First-principles data

crystal & space group & case & experiment & functional & remark & result \\
\hline
Zn$_3$SeTe$_2$ & C222, No. 21 & - & - & HSE & - & calculated smallest direct gap 1.247 eV \\
AgVO3 & C2/m & - & - & HSE & - & calculated smallest direct gap 2.974 eV; optical transition energy (median) 6.736 eV \\
Cd$_3$Be$_2$STe$_4$ & Cm, No. 8 & shear strain of +3% between the [010] and [100] directions & - & HISS & - & calculated smallest direct gap 2.327 eV; orientationally averaged effective hole mass (harmonic average) 0.336 m_0 \\
scheelite-type CaMoO4 & I41/a & +2.25% shear strain between [110] and [001] & unstrained CaMoO4 (tetragonal scheelite, I41/a): band gap = 4.5 eV (single crystal, optical absorption) & vdW-DF2 & - & calculated smallest direct gap 3.161 eV \\
In$_8$Al$_2$P$_8$BiSb & Pm, No. 6 & - & - & MS2 & - & calculated smallest direct gap 0.217 eV \\
C5H4F2OS2 & C2/c & +1.5% biaxial strain in the (100) plane & - & RS-DDH & - & calculated smallest direct gap 6.431 eV \\
Sr$_2$SnO$_4$ & P4$_2$/ncm, No. 138 & +3.6% (001) biaxial strain & unstrained Sr2SnO4 (Cmce): optical gap = 4.6 eV (roughly, at an unstated temperature, by optical absorption) & HSE & - & calculated smallest direct gap 4.249 eV \\
cubic TiS$_2$ & Fd$\bar{3}$m, No. 227 & shear strain of +1.12% between the [001] and [110] directions & - & GFN1-xTB (tight binding) & - & calculated smallest direct gap 0.245 eV \\
C$_6$H$_3$Cl$_2$NO$_2$ & P2$_1$/m, No. 11 & - & - & HSE06+D3(BJ) & - & calculated smallest direct gap 3.605 eV \\
Ba4SrTe5 & R-3m & - & - & HSE & - & calculated smallest direct gap 2.823 eV \\
Cs2AgSbCl6 double perovskite & Fm-3m & - & - & HSE & - & calculated smallest direct gap 3.263 eV \\
Si$_5$Ge$_6$C & P3m1, No. 156 & uniaxially strained by -1.5% along [0001] & - & SOGGA11-X & doubtful & calculated smallest direct gap 0.909 eV \\
beta-berlinite (AlPO$_4$) & - & +2% (0001) biaxial strain & - & HSE06@PBE & - & calculated smallest direct gap 7.447 eV \\
ordered Hf$_{0.5}$Ti$_{0.5}$S$_2$ & I$\bar{4}$, No. 82 & - & - & GLLB-SC & - & calculated smallest direct gap 3.366 eV \\
C$_{18}$H$_{10}$Cl$_2$O$_2$S$_2$ & P$\bar{1}$, No. 2 & - & optical gap = 2.08 eV (295 K, optical spectroscopy) & r²SCAN50 & - & calculated smallest direct gap 4.375 eV \\
Mg2PtO4 & Cmmm & - & - & HSE & - & calculated smallest direct gap 3.772 eV; orientationally averaged effective hole mass (harmonic average) 1.565 m_0 \\
SnBi$_2$ZrO$_6$ & R3, No. 146 & - & - & HLE17 & - & calculated smallest direct gap 2.871 eV \\
Ni3ZnO7 & R-3 & +2% biaxial strain in the (0001) plane, other dimensions held & - & r²SCAN & - & calculated smallest direct gap 1.174 eV \\
CH$_6$F$_6$N$_3$As & R$\bar{3}$m, No. 166 & P = 1.5 GPa & - & HSE06+D3(BJ) & - & calculated smallest direct gap 5.412 eV \\
C$_4$H$_4$GaI$_3$N$_2$ & P$\bar{1}$, No. 2 & - & - & SCAN0 & - & calculated smallest direct gap 4.286 eV \\
CuSiPS & R3m, No. 160 & lattice fixed to that of CuSiAsS & - & PBE0 & - & calculated smallest direct gap 2.009 eV; optical transition energy (median) 5.957 eV \\
Rb$_2$TaNbO$_6$ & Imm2, No. 44 & - & - & DD-RSH-CAM & - & calculated smallest direct gap 4.778 eV \\
GaBiSe$_2$Te & P3m1, No. 156 & (0001)-plane biaxial strain: +1.6%, cell clamped out of plane & - & HSE06+D3(BJ) & doubtful & calculated smallest direct gap 0.632 eV \\
CS2 & P42/mnm & at 2 GPa & - & HSE06+D3 & - & calculated smallest direct gap 3.519 eV \\